| crystal | symmetry | case | experiment | theory | remark | atomic volume [Å³/atom] |
|---|---|---|---|---|---|---|
| TiB | Pnma | -2.4% biaxial strain in the (010) plane | unstrained TiB (Pnma): volume = 10.67 Å³/atom (diffraction) | DFT-r2SCAN | - | 10 |
| Tl2CuNiCl6 | P-3m1, No. 164 | - | - | DFT (LDA) | doubtful | 21 |
| SrAg4 | I4/mmm, No. 139 | +0.8% (100) biaxial strain | - | PET-MAD-S 1.6 (machine-learned potential) | - | 23 |
| BSe | P-3m1, No. 164 | - | - | rev-vdW-DF2 | - | 17 |
| ZnIn2GeO6 | R3 | -2.4% uniaxial strain along [0001] | - | DFT-r2SCAN | - | 11 |
| Nb2Pt2S7Te | Pm, No. 6 | - | - | rVV10 | - | 22 |
| Co3Zn | R-3m, No. 166 | - | - | optPBE-vdW | - | 12 |
| Sn3SeTe2 | Pmmn, No. 59 | - | - | CHGNet 0.3.0 (machine-learned potential) | doubtful: it relaxed to a cell whose proportions differ from the given one's by over 8% | 32 |
| MgCdY6Zn4 | P4/mmm, No. 123 | - | - | HSE12 | - | 24 |
| bcc Fe | Im-3m, No. 229 | +2% (110) biaxial strain | unstrained Fe (Im-3m): volume = 11.64 Å³/atom (10 K, diffraction) | EAM (force field) | - | 12 |
| VFeRhPt | Pmmm, No. 47 | - | - | LAK | doubtful | 14 |
| antiperovskite Ca3SnO | Pm-3m | - | volume = 22.59 Å³/atom (diffraction) | OFR2 | - | 22 |
| Ta4IrZn3 | Pmmm | - | - | DFT-HSE06 | - | 16 |
| YRh2P2 | P4/nmm, No. 129 | - | - | PET-OMat-S (machine-learned potential) | - | 16 |
| YAlO2S | P4mm, No. 99 | -2.4% (001) biaxial strain | - | DFT (LDA) | - | 14 |
| Cd3GeO4 | P1, No. 1 | - | - | SevenNet-0 (machine-learned potential) | - | 17 |
| Sr2PtCd | R3m, No. 160 | - | - | DFT-PBEsol | - | 35 |
| Ni3Pd2Cu | P-3m1, No. 164 | P = 3 GPa | - | MACE-MPA-0 (machine-learned potential) | - | 13 |
| SiCl4 | I-43m | at 1.5 GPa | - | DFT (LDA) | - | 26 |
| WSe3 | P-421m, No. 113 | - | - | rev-vdW-DF2 | - | 30 |
| Ta4Hf5 | P-3m1, No. 164 | - | - | HSE12s | - | 21 |
| YbNiAs | P-62m, No. 189 | P = 6 GPa | - | DFT-PBEsol | - | 16 |
| InLaAu2Zn2 | C2/m, No. 12 | - | - | r2SCAN+SOC | - | 21 |
| Pd5PtSn8 | P2/m | - | - | SevenNet-l3i5 (machine-learned potential) | - | 22 |
| Pb3CdTe4 | R-3m, No. 166 | -1.2% (0001) biaxial strain | - | DFT-HSE06 | - | 32 |
| Ba4Co | Pm-3m, No. 221 | - | - | DFT (LDA) | - | 38 |
| IrCoAl2 | P4/mmm, No. 123 | - | - | DFT-PBEsol | - | 12 |
| Cu2MnSnS4 | Fmm2, No. 42 | - | - | DFT-PBEsol | - | 20 |
| Zr3CrIn2C2 | P3m1, No. 156 | - | - | SevenNet-l3i5 (machine-learned potential) | - | 17 |
| Bi2AsSeCl | I-4m2, No. 119 | P = 2 GPa | - | PET-OMat-S (machine-learned potential) | - | 27 |
| ordered Sn0.1875Si0.8125 | R3m, No. 160 | - | - | DFT-r2SCAN | - | 23 |
| Cd3Be5S4Se4 | P3m1, No. 156 | - | - | MACE-MPA-0 (machine-learned potential) | - | 20 |